Benchmark for PbTiO3 (P4mm)

C11. Calculations give 253.4 GPa with PBEsol. Measurements give 237 GPa (tetragonal).

C44. Calculations give 57.65 GPa with PBEsol. Experiment gives 71 GPa (single crystal, Brillouin scattering), 65.1 GPa (Brillouin scattering), 65 GPa (single crystal, Brillouin scattering) and 69 GPa (tetragonal).

Volume. Calculations give 12.25 Å³/atom with MS2, 12.83 Å³/atom with SevenNet-0+D3(BJ) (machine-learned potential), 12.97 Å³/atom with optB88-vdW, 13.04 Å³/atom with r²SCAN+SOC, 12.04 Å³/atom with LDA, 12.34 Å³/atom with vdW-DF-cx, 12.96 Å³/atom with MACE-MPA-0+D3(BJ) (machine-learned potential), 12.3 Å³/atom with WC, 12.63 Å³/atom with PET-OMAD-S (machine-learned potential), 12.53 Å³/atom with PBEsol, 12.9 Å³/atom with r2SCAN, 12.25 Å³/atom with vdW-DF-C09 and 13.49 Å³/atom with rVV10. Experiment gives 12.63 Å³/atom (diffraction) and 12.68 Å³/atom (298 K, diffraction).

Electronic dielectric constant. Calculations give 7.615 with LDA and 7.398 with PBE. Experiment gives 6.25 and 7 (300 K).

Lattice constant a. Calculations give 3.872 Å with PBEsol and 3.865 Å with LDA. Measurements give 3.904 Å (tetragonal perovskite, 300 K).

Lattice constant c. Calculations give 4.177 Å with PBEsol and 4.03 Å with LDA. Experiment gives 4.153 Å (tetragonal perovskite, 298 K).